{"compound": "CHfSnZr", "space_group": "#187", "method": "PBEsol", "bulk modulus B [GPa]": 144}
{"compound": "MgPt₃", "space_group": "#65", "method": "HSE06", "bulk modulus B [GPa]": 207}
{"compound": "AuMgSb", "space_group": "#216", "method": "PET-OMat-S (machine-learned potential)", "bulk modulus B [GPa]": 62}
{"compound": "RhCoP", "space_group": "F-43m", "method": "MACE-MPA-0 (machine-learned potential)", "bulk modulus B [GPa]": 226}
{"compound": "Mo₅Nb₄Ta₂W", "space_group": "#139", "method": "PET-OMAD-S (machine-learned potential)", "bulk modulus B [GPa]": 209}
{"compound": "CdHgSe₆Zn₄", "space_group": "#156", "method": "PBEsol", "bulk modulus B [GPa]": 59}
{"compound": "Li2BaSrP2", "space_group": "P-3m1", "method": "SevenNet-l3i5 (machine-learned potential)", "bulk modulus B [GPa]": 40}
{"compound": "SrCa2Cd3O6", "space_group": "C2/m", "method": "MACE-MPA-0+D3(BJ) (machine-learned potential)", "bulk modulus B [GPa]": 110}
{"compound": "TiNiCuAl", "space_group": "F-43m", "method": "vdW-DF-C09", "bulk modulus B [GPa]": 174}
{"compound": "AgInZr", "space_group": "#216", "method": "HSEsol", "bulk modulus B [GPa]": 108}
{"compound": "Nb6MoW3", "space_group": "Amm2", "method": "PBEsol", "bulk modulus B [GPa]": 229}
{"compound": "ordered MgSn₀.₅Ge₀.₅P₂", "space_group": "#82", "method": "PET-MAD-S 1.6 (machine-learned potential)", "bulk modulus B [GPa]": 62}
{"compound": "As₃Cd₂NSn₂", "space_group": "#5", "method": "r²SCAN", "bulk modulus B [GPa]": 66}
{"compound": "ordered Mg₀.₅Cd₀.₅O", "space_group": "#160", "method": "PBEsol", "bulk modulus B [GPa]": 108}
{"compound": "ordered CdS₀.₆Se₀.₂Te₀.₂", "space_group": "#44", "method": "HSE06", "bulk modulus B [GPa]": 53}
{"compound": "Ge₂NbTi", "space_group": "#10", "method": "PBEsol", "bulk modulus B [GPa]": 145}
{"compound": "AuCuPt₂", "space_group": "#123", "method": "EAM (force field)", "bulk modulus B [GPa]": 207}
{"compound": "B₆GaTi₂", "space_group": "#166", "method": "PBEsol", "bulk modulus B [GPa]": 230}
{"compound": "zinc-blende BeS", "lab value": "bulk modulus = 105 GPa", "method": "AFQMC", "bulk modulus B [GPa]": 97}
{"compound": "AlGaS₃", "space_group": "#9", "method": "BEEF-vdW", "bulk modulus B [GPa]": 33}
{"compound": "ordered In₀.₂₅Ga₀.₇₅P₀.₅Sb₀.₅", "space_group": "#5", "method": "PBEsol", "bulk modulus B [GPa]": 62}
{"compound": "ordered HgS₀.₁₂₅Se₀.₈₇₅", "space_group": "#156", "method": "PBEsol", "bulk modulus B [GPa]": 52}
{"compound": "ordered MgInBr₂.₅Cl₀.₅", "space_group": "#139", "method": "GAM", "bulk modulus B [GPa]": 26}
{"compound": "MnTl₁₂", "space_group": "#204", "method": "r²SCAN", "bulk modulus B [GPa]": 32}
{"compound": "Al₂N₅Sc₂Y", "space_group": "#160", "method": "PBEsol", "bulk modulus B [GPa]": 212}
{"compound": "CGeZr₂", "space_group": "#166", "method": "PBEsol", "bulk modulus B [GPa]": 151}
{"compound": "FeSi-type RhSi", "method": "r²SCAN", "bulk modulus B [GPa]": 246}
{"compound": "Cd₃Mg₂O₆Zn", "space_group": "#5", "method": "PBEsol", "bulk modulus B [GPa]": 91}
{"compound": "AlCu₂PdPt₂Ti₃", "space_group": "#38", "method": "SevenNet-l3i5 (machine-learned potential)", "bulk modulus B [GPa]": 144}
{"compound": "Mo2S2SeTe", "space_group": "Cm", "method": "HSE06+D3(BJ)", "bulk modulus B [GPa]": 71}
{"compound": "Cd₅MgS₄SeTe", "space_group": "#6", "method": "PET-OMAD-S (machine-learned potential)", "bulk modulus B [GPa]": 53}
{"compound": "In3Al2GaP6", "space_group": "C2/m", "method": "PET-OMAD-S (machine-learned potential)", "bulk modulus B [GPa]": 86}